crystal; symmetry; system; theory; remark; result; expt.
Li2HfO3; C2/m, no. 12; +2% isotropic strain within the (001) plane; DFT-PBEsol; -; "strain energy 8.335 meV per atom; average of the two in-plane principal stresses (tension taken as positive) 6.046 GPa"; -
AsNbO4; P-1, no. 2; -; DFT (LDA); doubtful; electron effective mass 1.67 mₑ; -
GaScO3; R3m; -; DFT-PBE; -; V/N 12.0 A^3/atom; -
VSe2; -; sheet; DFT-r2SCAN; doubtful; net spin moment 0.31 μB per atom; -
rutile FeF2; P42/mnm; -1% uniaxial strain along [100]; DFT-PBE; -; "maximum local spin moment 3.603 μ_B; strain energy 0.254 meV per atom; axial stress under uniaxial loading (tensile positive) -0.476 GPa"; unstrained FeF2 (rutile, P42/mnm): ordered moment 3.93 μB (single crystal, for Fe, high-energy nonresonant magnetic x-ray diffraction)
Sc2TaVO8; I-4, no. 82; -1.5% isotropic strain within the (001) plane; DFT-r2SCAN; -; V/N 10.5 A^3/atom; -
Mn3CoPdNi; P4mm; -; optB88-vdW; -; theoretical bandgap 0.00 eV; -
SbTe4; P4/mcc, no. 124; +1.6% isotropic strain within the (001) plane; DFT-PBEsol; -; V/N 31.3 A^3/atom; -
WSe3; P6/mmm, no. 191; -; DFT-PBE; -; average DOS within approximately ±0.4 eV of the Fermi level 0.718 states/eV per atom; -
Nb8AsP7; C2; -0.75% biaxial strain in the (001) plane; DFT-PBE; -; "longest Nb–X distance (X = first-shell neighbor) 2.607 Å; out-of-plane strain normal to (001) 0.321 %"; -
Ga5YN6; Cm, no. 8; -; vdW-DF-C09; -; V/N 12.6 A^3/atom; -
Sn2HfTe4Se2; -; two-dimensional (2D) nanosheet; rSCAN; -; theoretical bandgap 0.00 eV; -
HfZrS2Se2; P3m1; -1.2% biaxial strain in the (0001) plane; PBE+D3(BJ); doubtful: the gap is so narrow that the bands may be inverted; harmonic mean of the directional hole effective masses 0.275 mₑ; -
SnSc2Te4; R-3m, no. 166; lattice parameters set to GeSc2Te4 values; DFT-HSE06; -; theoretical Eg (direct) 1.179 eV; -
YInN2; Cmmm; -; DFT-PBEsol; -; V/N 13.5 A^3/atom; -
CoPd; P-6m2, no. 187; lattice parameters set to CoFe values; DFT-PBEsol; -; "average DOS within approximately ±0.2 eV of the Fermi level 0.764 states/eV per atom; average Fermi velocity 4.176 10⁵ m/s; spin polarisation in the vicinity of the Fermi level -64.98 %; maximum local spin moment 1.696 μ_B"; unstrained Co0.5Pd0.5 (alloy, Fm-3m): ordered moment 1.97 μB (for Co, magnetic diffuse neutron scattering)